When MgCo6Zn6 (C2/m) is calculated with DFT-PBEsol, the electronic density of states near the Fermi level (within about 0.4 eV) is 0.809 states/eV per atom, the spin polarization near the Fermi level is -54.05 % and the largest on-site spin moment is 1.381 Bohr magnetons.
When a neutral Al-on-Sc antisite in Sc2GaAlN4 (C2/m) (32-atom cell, from the pure elements) is calculated with MACE-MPA-0+D3(BJ) (machine-learned potential), the E_form is 1.73 eV.
We ran DFT (r2SCAN) on a (100)-oriented perovskite CaO₃Sn surface (8.5 Å thick) and found that its electron affinity (EA) is 4.37 eV.
When a (0001)-oriented CoFe₄Ga₂ surface (No. 166) (5.8 Å thick) is calculated with DFT (LDA), the magnetic moment per atom is 1.55 μ_B/atom.
When MnCoSi2 (C2/m) is calculated with DFT-PBEsol, the average volume per atom is 10.4 Å³/atom.
We ran DFT (LDA) on Au₃O₄ (No. 14) (remark: doubtful: it includes the strain energy of another functional's geometry) and found that its heat of formation is -0.22 eV atom⁻¹.
We ran hybrid DFT (HSE06) on As_Ag in chalcopyrite AgInS₂ (No. 122) (1 in every 8 substituted) and found that its computed largest Eg near the Fermi energy is 0.726 eV and its computed energy separation between the highest filled and lowest empty states is 0.607 eV. When undoped AgInS2 (chalcopyrite, I-42d) is measured, the band gap is 1.91 eV (300 K, direct, photoconductivity).
When a film, in (100) orientation, of RuSi₂Ti₂ (~9 Å thick, indexed on the ordered crystal's axes) is calculated with MS1, the electronic density of states near the Fermi level (within about 0.2 eV) is 0.642 states/eV per atom.
We ran HSE06+D3(BJ) on Sb_Hf (4-fold site) in HfS₃TeZr (No. 10) (1 in every 4 substituted) and found that its computed energy separation between the highest filled and lowest empty states is 0.000 eV.
When NdP₂Ru₂ (No. 139) is calculated with DFT-PBEsol (remark: not the ground state), the electronic density of states near the Fermi level (within about 0.2 eV) is 2.146 states/eV per atom, the spin polarization near the Fermi level is 80.63 % and the largest on-site spin moment is 3.040 Bohr magnetons.
We ran vdW-DF-C09 on Ta_Zr (site 2 of 2) in S₃SeSnZr (No. 156) (1 in every 6 substituted) (remark: doubtful: it includes the strain energy of another functional's geometry) and found that its energy of substitution is 2.09 eV.
We ran hybrid DFT (HSE06) on Ag₂AlMnS₄ (No. 5) and found that its magnetic moment per atom is 0.50 μ_B/atom.
When a (110)-oriented MgPdZnZr surface (No. 216) (9.2 Å thick) is calculated with WC (remark: doubtful: it includes the strain energy of another functional's geometry), the surface energy σ is 1.76 J/m^2.
When Al₂MgS₃Se (No. 8) is calculated with PET-OMat-S+D3(BJ) (machine-learned potential), the isotropic shear modulus μ (Hill approximation) is 21.42 GPa, the Young's modulus (Voigt–Reuss–Hill average) is 55.56 GPa, the maximum zone-centre phonon frequency ω_max of the modelled cell is 475.2 cm-1, the alloy formation enthalpy from the I4̄2m parent compounds MgAl₂Se₄ and MgAl₂S₄ is 3.704 meV/atom, the νH is 0.297 and the longitudinal acoustic velocity (polycrystalline average) is 5.202 km s⁻¹.
We ran DFT (r2SCAN) on neutral V_Te (site 1 of 2) in BaSn₅Te₆ (No. 12) (36-atom host supercell, chemical potentials taken from the elemental phases) (remark: doubtful) and found that its E_form is 1.83 eV.
When Hf_Zr (site 3 of 3) in C₅TaWZr₃ (No. 160) (1 in every 12 substituted) is calculated with hybrid DFT (HSE06) (remark: doubtful: the result may have an error that comes from the set-up or the analysis), the energy of substitution is -0.52 eV.
When Te substituting for I (site 1 of 2) in CsRb2YI6 (R3) (1 in 18) is calculated with r2SCAN+D3(BJ)-ATM, the total magnetic moment per cell is 1 Bohr magnetons and the largest on-site spin moment is 0.585 Bohr magnetons.
When neutral V_As (site 4 of 7) in Al₂As₇GaIn₄ (No. 8) (42-atom host supercell, chemical potentials taken from the elemental phases) is calculated with DFT (LDA) (remark: doubtful: it includes the strain energy of another functional's geometry), the E_form is 2.80 eV.
When W substituting for Ni in NiSi2 (Fm-3m) (1 in 16) is calculated with rMS-RPBEl (remark: doubtful), the electronic density of states near the Fermi level (within about 0.4 eV) is 0.296 states/eV per atom.
When a (112̄0)-oriented CN₃Nb₂Ta₂ surface (No. 164) (6.1 Å thick) is calculated with hybrid DFT (HSE06), the electronic density of states near the Fermi level (within about 0.2 eV) is 0.311 states/eV per atom.
When a (110)-oriented ordered Mg₀.₅Zn₀.₅Te surface (No. 122) (11.1 Å thick) is calculated with r2SCAN+rVV10, the electron affinity (EA) is 3.25 eV.
We ran hybrid DFT (HSE06) on the (11-20) surface of LaPdCuGa (R3m) (6.5 Å film) and found that its electronic density of states near the Fermi level (within about 0.2 eV) is 0.449 states/eV per atom.
We ran vdW-DF-cx on a (100)-oriented FeLaRuSi₂ surface (No. 119) (8.2 Å thick) (remark: doubtful: it includes the strain energy of another functional's geometry) and found that its surface energy σ is 2.23 J/m^2.
We ran DFT-PBEsol on BaCu₂O₂ (No. 141) and found that its average volume per atom is 16.0 Å³/atom. In the lab, BaCu2O2 (I41/amd) shows a volume of 16.48 Å³/atom (diffraction).
We ran hybrid DFT (HSE06) on Hf_Ag in 3R-AgInO₂ (1 in every 7 substituted) (remark: doubtful: the moment doesn't fit the electron count, so bands are partly filled on this k-mesh) and found that its computed largest Eg near the Fermi energy is 0.700 eV, its computed energy separation between the highest filled and lowest empty states is 0.000 eV, its total magnetic moment per cell is 0.750 Bohr magnetons and its largest on-site spin moment is 0.093 Bohr magnetons. When undoped AgInO2 (R-3m) is measured, the band gap is 2.0 eV.
We ran DFT-PBEsol on a (112̄0)-oriented CaIn₂ surface (No. 194) (9.7 Å thick) and found that its electronic density of states near the Fermi level (within about 0.2 eV) is 0.598 states/eV per atom.
We ran B1WC on Zn8S6TeSe (Pm) and found that its strong-absorption edge at α = 10 × 10⁴ cm⁻¹ is 3.912 eV, its reflectance R at λ = 589 nm is 20.14 %, its n(589 nm) is 2.628, its optical constant k at λ = 589 nm is 0.025, its n(193 nm) is 3.425 and its optical constant k at λ = 193 nm is 1.793.
We ran hybrid DFT (HSE06) on a (100)-oriented Ga₂SnSrZn surface (No. 44) (6.7 Å thick) (remark: doubtful: it includes the strain energy of another functional's geometry) and found that its surface energy σ is 0.63 J/m^2.
We ran hybrid DFT (HSE06) on a (101)-oriented IrPtSn₄ surface (No. 123) (14.8 Å thick) and found that its computed energy band gap is 0.00 eV.
We ran SevenNet-l3i5 (machine-learned potential) on a (100)-oriented S₂SnSr surface (No. 31) (4.1 Å thick) and found that its surface energy σ is 0.37 J/m^2.
When the (010) surface of MgVO3 (Cmcm) (10.1 Å film) is calculated with hybrid DFT (HSE06), the ionisation energy is 6.66 eV.
When Co_Ni in CaNNi (No. 131) (1 in every 8 substituted) is calculated with DFT (r2SCAN), the energy of substitution is 0.21 eV.